{"formula": "rhombohedral Sc₈Ti₉RhB₃₆ (10-14) surface", "sg": "R-3m", "xc": "DFT-r2SCAN", "surface energy [J/m²]": 3.11}
{"formula": "τ-Ti₂Co₂₁B₆ (111) surface", "case": "slab: large", "xc": "learned potential, on a structure that it relaxed and DFT didn't", "adsorption energy of O by a learned potential, on a structure that it relaxed and DFT didn't [eV]": -0.87}
{"formula": "orthorhombic K₂TeO₄", "sg": "Cmce", "xc": "DFT-r2SCAN", "magnetic moment [μB per atom]": 0.00}
{"formula": "CeRhSi3", "sg": "I4mm", "xc": "DFT-r2SCAN", "density [g/cm³]": 6.22, "energy above competing phases [meV/atom]": -46, "cohesive energy [eV/atom]": 5.54, "states at Fermi level [per eV per atom]": 0.41}
{"formula": "orthorhombic AlVMoO₇", "sg": "Pnma", "xc": "r2SCAN, of the electrons alone, at long wavelengths", "birefringence": 0.229, "refractive index": 1.850}
{"formula": "tetragonal ordered GaSb₀.₇₅As₀.₂₅", "sg": "I-42m", "case": "interstitial C", "xc": "the study of a defect (r2SCAN+rVV10, against HSE06's band edges)", "defect's formation energy in mid-gap, under the growth that favours it [eV]": 4.08, "interstitial's formation energy in mid-gap, from its element [eV]": 4.08}
{"formula": "cubic ScAu₂Al (211) surface", "sg": "Fm-3m", "xc": "r2SCAN+rVV10", "surface energy [J/m²]": 1.47}
{"formula": "monoclinic NdGaGe₂O₇", "sg": "P2₁/c", "xc": "DFT-HSE06", "remark": "4f levels left out", "calculated least direct gap [eV]": 5.16}
{"formula": "monoclinic ordered La₃In₀.₈₇₅Ga₀.₁₂₅O₆", "sg": "Cm", "xc": "r2SCANh", "calculated band gap [eV]": 4.21}
{"formula": "monoclinic Rb₂CN₂", "sg": "C2/m", "xc": "derived from HSE06, and from the study of self-trapping (r2SCAN, with the carrier's self-interaction removed), with any spin-orbit correction", "calculated band gap, with any spin-orbit shift, less the depth of the self-trapped hole's level [eV]": 3.02}
{"formula": "orthorhombic CaB₂C₆", "sg": "Cccm", "xc": "DFT-r2SCAN", "density [g/cm³]": 2.14, "cohesive energy [eV/atom]": 6.90, "states at Fermi level [per eV per atom]": 0.003}
{"formula": "Fe5Sn2B", "sg": "I4/mcm", "xc": "DFT-r2SCAN", "formation energy [eV per atom]": 0.18}
{"formula": "orthorhombic SrAu₃", "sg": "Pnma", "xc": "r2SCAN+rVV10", "volume [Å³ per atom]": 22.5}
{"formula": "monoclinic LuSb₂₄As₇S₄₈", "sg": "Cm", "xc": "r2SCAN+D4", "bulk modulus [GPa]": 25}
{"formula": "chalcostibite-type CuSbSe₂", "xc": "r2SCAN+rVV10", "formation energy [eV per atom]": -0.25, "experimental value": "formation enthalpy -98.49 kJ/mol, or -0.2552 eV/atom (powder, 298 K, EMF)"}
{"formula": "Mn2NiPtSb2", "sg": "R3m", "xc": "DFT-r2SCAN", "formation energy [eV per atom]": -0.48}
{"formula": "ScNbRu2", "sg": "Fm-3m", "case": "(110) surface", "xc": "DFT-r2SCAN", "surface energy [J/m²]": 2.45}
{"formula": "LaIr2In7", "sg": "I4/mmm", "case": "(001) surface", "xc": "DFT-r2SCAN", "surface energy [J/m²]": 0.82}
{"formula": "orthorhombic LaAg₂Bi₂ (151) surface", "sg": "Cmcm", "xc": "r2SCAN+rVV10", "work function [eV]": 4.12}
{"formula": "chalcopyrite CuGaSe₂", "xc": "DD-r2SCANH with spin-orbit coupling", "calculated band gap [eV]": 1.18, "experimental value": "band gap 1.67 eV (chalcopyrite, direct)"}
{"formula": "cubic YZr₃N₄", "sg": "Pm-3m", "case": "interstitial Al", "xc": "DFT-r2SCAN", "change of the cell's net moment with one Al atom added [μB]": 0.00}
{"formula": "MgCN2", "sg": "R-3m", "case": "(01-12) surface", "xc": "band alignment in G0W0 (on r2SCAN's bands)", "ionisation energy by G0W0 [eV]": 7.19, "electron affinity by G0W0 at the most stable face [eV]": 0.46}
{"formula": "spinel ZnGa₂O₄", "sg": "Fd-3m", "xc": "HSE06 with spin-orbit coupling where it matters, over all directions", "electron effective mass [electron masses]": 0.28}
{"formula": "tetragonal ordered Mg₀.₄Hg₀.₄Cd₀.₂Se", "sg": "I-4m2", "xc": "r2SCAN+rVV10", "bulk modulus [GPa]": 52}